Computed values

Formula & Space group & System & Theory & Result & lab value \\
\hline
KBa3Ge2Ta2O12 & Pn-3m & - & DFT (r2SCAN) & volume 13 Å³/atom & - \\
ordered GeSe0.875S0.125 & P-1 & - & hybrid DFT (HSE06) & theoretical band gap 1.4 eV & - \\
Zn19Rh16V4Ge & Pm & - & DFT (r2SCAN) & bulk modulus 176 GPa & - \\
Os3WZrY(11-20) slab & P6_3mc & - & DFT (r2SCAN) & surface energy 2.5 J/m2 & - \\
tetradymite (Bi2Te2S) & - & - & hybrid DFT (HSE06) & theoretical least direct gap 0.66 eV & band gap 0.22 eV (polycrystal, from the Seebeck coefficient against temperature) \\
Pb2GeO6 & P321 & - & DFT (r2SCAN) & formation energy -1.2 eV/atom & - \\
Ca4SnSe2S3 & R-3m & - & DFT (r2SCAN) & density 3.59 g/cm³; energy above competing phases 38 meV/atom; cohesive energy 4.55 eV/atom & - \\
Cs2ZnTe2 & P42/mcm & - & hybrid DFT (HSE06) & theoretical band gap 2.8 eV & - \\
Rh2CaO4 & Pnma & - & hybrid DFT (HSE06) & theoretical least direct gap 2.80 eV; density 6.87 g/cm³ & - \\
BiLuLi2Te4 & P2/m & - & r2SCAN+rVV10 & bulk modulus 36 GPa & - \\
vanadium(V) oxide(111) slab & P4_2/mbc & - & DFT (r2SCAN) & surface energy 0.3 J/m2 & - \\
ordered CoSe0.5S1.5 & P2_1 & - & DFT (r2SCAN) & shear modulus 64 GPa; Young's modulus 161 GPa & - \\
CoNb14B30 & P6/mmm & - & DFT (r2SCAN) & formation energy -0.7 eV/atom & - \\
CdMg2S3 & P-3m1 & ion: Mn2+, site: Cd & a hybrid's calculation of manganese's light (HSE06 ΔSCF on r2SCAN+U's structure, scaled to measurement) & energy of Mn²⁺'s emission 1.87 eV & - \\
CdBa2O3 & Cmc2_1 & - & DFT (r2SCAN) & density 6.01 g/cm³; energy above competing phases 70 meV/atom; cohesive energy 4.48 eV/atom & - \\
Ta8Sc3Tl2C4S14 & P-3 & - & DFT (r2SCAN) & magnetic moment 0.0 μB/atom & - \\